Simulation summary

Calculations on monoclinic Ca<sub>2</sub>Co<sub>2</sub>N<sub>3</sub> in C2/m (at 5 GPa) with GGA-PBEsol yield a lattice constant a of 9.755 Å, a lattice constant b of 3.255 Å, a lattice constant c of 5.422 Å, a density of 4.846 g/cm³, a mean distance to the nearest neighbour of 1.989 Å and a shortest distance from Co to its first shell of neighbours of 1.832 Å. With HSE, we obtain for rhombohedral F<sub>6</sub>RaSn in R-3 a lattice constant a of 7.651 Å, a lattice constant c of 7.609 Å, a density of 5.924 g/cm³ and a mean distance to the nearest neighbour of 2.089 Å. With r²SCAN, we obtain for orthorhombic O<sub>9</sub>V<sub>4</sub> in Pnma (+1% uniaxial strain along [010]) a lattice constant a of 17.42 Å, a lattice constant b of 3.657 Å, a lattice constant c of 9.451 Å, a density of 3.838 g/cm³, a mean distance to the nearest neighbour of 1.740 Å and a shortest distance from O to its first shell of neighbours of 1.643 Å. Experimentally, O9V4 (Pnma) has a = 17.926, b = 3.631, c = 9.396 Å (diffraction, on the paper's own axes). Experimentally, unstrained O9V4 (orthorhombic, Pnma) has a density of 3.77 g/cm³ (X-ray density). With r²SCAN, we obtain for monoclinic Cu<sub>7</sub>Ni<sub>3</sub> in C2/m a lattice constant a of 12.75 Å, a lattice constant b of 3.556 Å, a lattice constant c of 5.008 Å, a density of 9.281 g/cm³, a mean distance to the nearest neighbour of 2.487 Å and a β of the conventional cell of 101.9 °.